Simulation summary

[GFN1-xTB (tight binding)] WSSe (P-3m1): average volume per atom = 17.9 A^3/atom
[GFN1-xTB (tight binding)] wurtzite gallium(III) arsenide (P63mc), +2.4% axial strain in the [0001] direction: average volume per atom = 24.4 A^3/atom; vs measured: unstrained GaAs (F-43m): volume = 22.59 Å³/atom (diffraction)
[GGA-PBEsol] Hg3SSeTe (P3m1): average volume per atom = 29.6 A^3/atom
[MACE-MPA-0 (machine-learned potential)] MgCdHgSe3 (P3m1), -1.6% isotropic strain within the (11-20) plane: average volume per atom = 29.0 A^3/atom